monoclinic ZrO$_2$ [P2$_1$/c, #14], (010) surface, 7.8 Å thick / DFT-PBE (remark: doubtful: it includes the strain energy of another functional's geometry) / γ$_{surf}$ 2.30 J/m²; vs expt.: ZrO2 (monoclinic, P21/c): mean surface energy 2.9 J/m² (surface enthalpy, hydrated surface, averaged over facets, calorimetry on nanoparticles)
rhombohedral Bi$_2$Te$_2$Se [R$\bar{3}$m, #166], isolated sheet, N = 3 layers / DFT-HSE06 / calculated min. direct gap 0.667 eV; vs expt.: bulk Bi2Te2Se (R-3m): band gap 0.3 eV
cubic BSb [F$\bar{4}$3m, #216], (110) surface, 7.4 Å thick / r2SCAN+D3(BJ) / electron affinity (EA) 4.55 eV
hexagonal MnCoP [P$\bar{6}$2m, #189] / DFT-PBEsol / length of lattice vector a 5.768 Å / lattice parameter c 3.389 Å / crystal density 7.389 g/cm3 / nearest-neighbor distance averaged over all atoms 2.245 Å / mean Mn–neighbor distance (11 nearest neighbors) 2.537 Å
epsilon-In$_2$S$_3$ / DFT-PBE / calculated band gap 0.29 eV; vs expt.: In2S3 (beta, tetragonal, I41/amd): band gap 2.0 eV (single crystal, optical absorption)
hexagonal ZnTe [P6$_4$22, #181] / DFT-PBEsol / calculated band gap 0.48 eV; vs expt.: ZnTe (phase not stated): band gap 2.26 eV (300 K, direct; zincblende and wurtzite not distinguished)
triclinic In$_2$Ga$_5$As$_7$ [P1, #1] / DFT-PBE / length of lattice vector a 4.155 Å / lattice constant b 7.204 Å / lattice parameter c 12.50 Å
monoclinic Al$_6$PAs$_2$Sb$_3$ [Pm, #6] / DFT-PBE / conduction-band effective mass 0.20 m0
MgPbSSe [R3m], (11-20) surface, 6.1 Å film / HSE06@PBE / electron affinity (EA) 3.60 eV
orthorhombic HfSnO$_4$ [Cmmm, #65], (010) surface, 10.3 Å thick / DFT-PBE / γ$_{surf}$ 1.22 J/m²
Hf3Se5Te, sheet / PBE0@PBE / electron affinity (EA) 4.21 eV
Sc4InAl3N8 [C2/m], neutral H interstitial, 48-atom cell / DFT-PBE / max. displacement of host atoms 0.248 Å
β-GaN, (110) surface, 9.7 Å thick / DFT-HSE06 / calculated band gap 2.65 eV; vs expt.: bulk GaN (cubic, F-43m): band gap 3.3 eV
hexagonal Ag$_3$Ge [P$\bar{6}$m2, #187], (11$\bar{2}$0) surface, 8.6 Å thick / DFT (LDA) / γ$_{surf}$ 1.07 J/m²
NbWS$_2$TeSe, isolated sheet / DFT-PBEsol / mixing energy relative to isostructural NbWS$_2$Se$_2$ and NbWS$_2$Te$_2$ sheets -0.302 meV atom⁻¹
WSi$_2$, (0001)-oriented film, ca. 9 Å thick / DFT-PBEsol / length of lattice vector a 4.583 Å / lattice constant b 7.937 Å / nearest-neighbor distance averaged over all atoms 2.485 Å / out-of-plane distance between the outermost atoms 6.739 Å
TiVCN [R3m], neutral H interstitial, 28-atom cell, from the pure elements / DFT-PBE / E$_{form}$ 1.56 eV
Pt4SeS7, neutral S vacancy (site 3 of 3) in a sheet, 36-atom cell / DFT-PBE (remark: doubtful) / electron affinity (EA) 5.07 eV
rhombohedral Hf$_2$TaNbV$_8$ [R3m, #160] / PET-MAD-S 1.6 (machine-learned potential) / formation enthalpy -0.01 eV atom⁻¹
WSnTeSe3 [C2/m] / DFT-PBEsol / calculated band gap 0.00 eV
trigonal ordered PbS$_{0.5}$Se$_{0.5}$ [P3m1, #156] / DFT-PBEsol / formation enthalpy -0.49 eV atom⁻¹
monoclinic AuAlV$_2$O$_7$ [C2, #5], Mo-on-vanadium substitution ($\mathrm{Mo_{V}}$), site fraction 1/6 / DFT-PBEsol / cell spin magnetic moment 1 μ_B / largest on-site spin moment 0.153 μ_B
CaCu5-type LaNi5 [P6/mmm] / DFT-PBE / formation enthalpy -0.28 eV atom⁻¹; vs expt.: formation enthalpy -158.9 kJ/mol, or -0.2745 eV/atom (CaCu5 type)
hexagonal Tl$_3$Br$_2$I [P$\bar{6}$m2, #187] / DFT-PBEsol (remark: without LO-TO splitting) / highest phonon wavenumber at q = 0 (without LO–TO splitting) 109 cm^-1
half-Heusler MnPtSn, Zn-on-Mn substitution ($\mathrm{Zn_{Mn}}$), site fraction 1/8 / DFT-PBEsol / length of lattice vector a 6.129 Å / mean dopant–neighbour distance over the 4 closest atoms 2.651 Å / change in average atomic volume 0.402 %
monoclinic TaNbTiVO$_8$ [Cm, #8] / DFT-HSE06 / calculated band gap 0.00 eV
orthorhombic MnCoSi [Pnma, #62], (010) surface, 3.5 Å thick / PET-OMat-S (machine-learned potential) / γ$_{surf}$ 2.23 J/m²
Na6PbO5 [I4mm], Cd substituting for Na (4-fold site), 16.7% Cd / DFT-PBE / length of lattice vector a 7.998 Å / lattice parameter c 5.737 Å / mean dopant–neighbour distance over the 4 closest atoms 2.232 Å / change in average atomic volume 6.369 %
cubic NiCu$_2$Al [F$\bar{4}$3m, #216], (110) surface, 4.0 Å thick / DFT-PBE / electronic density of states near the Fermi level (within about 0.2 eV) 0.491 states/eV per atom
tetragonal ScTaO$_4$ [I4$_1$md, #109], neutral Ta monovacancy ($\mathrm{V_{Ta}}$), 36-site supercell, all Δμ = 0 relative to the elemental phases / MACE-MPA-0 (machine-learned potential) (remark: doubtful) / E$_{form}$ 17.26 eV
CrB-type CaSi [Cmcm], (001) surface, 7.7 Å film / DFT-PBE / electronic density of states near the Fermi level (within about 0.2 eV) 0.477 states/eV per atom
trigonal ordered Ga$_{0.75}$Al$_{0.25}$P [P3m1, #156], neutral P monovacancy ($\mathrm{V_{P}}$) (site 2 of 4), 32-site supercell / PBE+D3(BJ) (remark: doubtful) / cell spin magnetic moment 0.224 μ_B / largest on-site spin moment 0.057 μ_B